* AgSnSr (space group Imm2, No. 44): r²SCAN λ<sub>e</sub>-ph 0.349, 300 K electron mean free path 12.99 nm
* AlIn<sub>5</sub>N<sub>6</sub> (space group P-4m2, No. 115): revTPSS (remark: doubtful: it includes the strain energy of another functional's geometry) formation energy per atom -0.09 eV/atom
* AgLaTe (space group P4/nmm, No. 129), +0.75% uniaxial strain along [100]: GGA-PBEsol cell volume per atom 28.2 Å3/atom
* BiCaO<sub>6</sub>SbSr (space group R3, No. 146): GGA-PBEsol m<sub>e</sub>* 0.55 m_0
* Ca2SnS3 (space group P-3m1): optB88-vdW calculated smallest direct gap 1.830 eV
* Ta2O5 (space group Cmmm): optB88-vdW calculated bandgap 2.21 eV [experimental value: Ta2O5 (phase not stated): band gap = 4.0 eV (n-type)]
* In3AlAs4 (space group Amm2): r²SCAN mass density 5.165 g cm⁻³, average nearest-neighbor distance 2.550 Å, a-axis length 4.241 Å, b lattice parameter 8.484 Å, unit cell dimension c 11.99 Å, average nearest-neighbor distance at the 4-coordinate As site 2.599 Å
* epsilon1-Cu3Ge (space group Pmmn): PET-OMAD-S (machine-learned potential) cell volume per atom 12.2 Å3/atom
* Ba2Bi2O2Te2S (space group C2/m): SevenNet-0 (machine-learned potential) cell volume per atom 29.1 Å3/atom
* CuLaNiZn (space group R3m, No. 160): r²SCAN density of states within about 0.2 eV of the Fermi energy 0.700 states/eV per atom, average Fermi velocity 4.187 10⁵ m/s, free-carrier plasma energy averaged over all directions 4.609 eV, ab-plane unscreened plasma frequency 5.123 eV, Drude ħω_p (c-axis component) 3.351 eV, orientationally averaged ρλ figure of merit 11.46 10⁻¹⁶ Ω m²
* AlN<sub>3</sub>ScY (space group P3m1, No. 156), +2% uniaxial strain along [0001]: HSE calculated bandgap 1.31 eV
* PbCd4Te5 (space group Imm2): SCAN calculated bandgap 1.42 eV
* CdHgTe<sub>2</sub> (space group I-42d, No. 122): PET-OMAD-S (machine-learned potential) second-order elastic constant C<sub>44</sub> 17.10 GPa, ν (Hill average) 0.370, aggregate compressional wave velocity V<sub>P</sub> 2.808 km s⁻¹, aggregate shear-wave velocity V<sub>S</sub> 1.276 km s⁻¹, Debye temperature derived from elastic moduli 131.6 K
* CaSc2O4 (space group Cmcm): GGA-PBEsol cell volume per atom 11.7 Å3/atom [experimental value: CaSc2O4 (Pnma): volume = 11.80 Å³/atom (diffraction)]
* CaPbTi2O6 (space group P4mm): r2SCAN+rVV10 cell volume per atom 12.0 Å3/atom
* NaAlO2 (space group P41212): GGA-PBEsol (remark: without LO-TO splitting) top zone-centre optical mode 855 cm^-1
* GePdZr (space group P-62m, No. 189): HSE formation energy per atom -1.04 eV/atom
* NbVW (space group P4/nmm, No. 129): GGA-PBEsol (remark: without LO-TO splitting) top zone-centre optical mode 295 cm^-1
* Fr2MoOCl5 (space group I4mm): HSE maximum local spin moment 0.484 μB
* SiTiZn<sub>2</sub> (space group P4/mmm, No. 123): LDA cell volume per atom 13.4 Å3/atom
* Al<sub>3</sub>Hf<sub>2</sub>MnTi (space group P6mm, No. 183): mBEEF (remark: doubtful) density of states within about 0.4 eV of the Fermi energy 0.556 states/eV per atom, DOS spin polarization near E<sub>F</sub> 26.45 %, maximum local spin moment 3.436 μB
* SrMg2Zn2Ga2 (space group R-3m): r2SCAN+SOC density of states within about 0.2 eV of the Fermi energy 0.248 states/eV per atom
* Cd<sub>2</sub>Ni<sub>2</sub>PdZn (space group I4mm, No. 107): r²SCAN density of states within about 0.4 eV of the Fermi energy 0.390 states/eV per atom, maximum zone-centre vibrational frequency of the computational cell 225.1 cm^-1, formation energy referenced to the P4/mmm phases of PdNi<sub>2</sub>Zn<sub>3</sub> and PdNi<sub>2</sub>Cd<sub>3</sub> 31.56 meV atom⁻¹
* CaFeGe<sub>2</sub>Mn (space group I-4m2, No. 119): GGA-PBEsol magnetic moment per atom 0.70 μB/atom
* AgCdHfPd (space group F-43m, No. 216): LAK formation energy per atom -0.16 eV/atom
* AlGaS<sub>2</sub>Se<sub>2</sub>Sr (space group Ama2, No. 40): GGA-PBEsol harmonic average of the effective mass of holes over crystal directions 0.739 m_0, Hill shear modulus 22.52 GPa, VRH-averaged elastic modulus E 56.10 GPa, maximum zone-centre vibrational frequency of the computational cell 441.5 cm^-1, formation energy referenced to the Cccm phases of SrGa<sub>2</sub>S<sub>2</sub>Se<sub>2</sub> and SrAl<sub>2</sub>S<sub>2</sub>Se<sub>2</sub> 0.987 meV atom⁻¹, ν (Hill average) 0.246
* Mo, -1.5% uniaxial strain along [001]: LDA density of states within about 0.2 eV of the Fermi energy 0.643 states/eV per atom, average Fermi velocity 7.822 10⁵ m/s, free-carrier plasma energy averaged over all directions 8.736 eV, ab-plane unscreened plasma frequency 8.695 eV, Drude ħω_p (c-axis component) 8.816 eV, orientationally averaged ρλ figure of merit 5.915 10⁻¹⁶ Ω m² [experimental value: Mo (Im-3m): product of resistivity and mean free path = 6.2 10⁻¹⁶ Ω m² (film, 295 K, by Fuchs' model, Fuchs-Sondheimer fit of resistivity against thickness); unstrained Mo (Im-3m): plasma energy = 7.5 eV, plasma energy = 5.78 eV (from infrared Drude fit, optical)]
* ordered MgSe0.125S0.125Te0.75 (space group Pm), uniaxial strain ε = -1% along [010]: HSE lowest zone-centre optic mode frequency (negative when imaginary) 42.49 cm^-1
* Na2YBiO4 (space group P2/m), at 7.5 GPa: r²SCAN calculated smallest direct gap 2.933 eV
* AgGa<sub>2</sub>PtTi<sub>2</sub> (space group P-6m2, No. 187): GGA-PBEsol bulk modulus K 153 GPa
* ZnInAlS4 (space group I-4): GGA-PBEsol (remark: doubtful) harmonic average of the effective mass of holes over crystal directions 0.482 m_0
* GeSr<sub>2</sub> (space group Fm-3m, No. 225), -1% uniaxial strain along [111]: AM05 calculated smallest direct gap 1.031 eV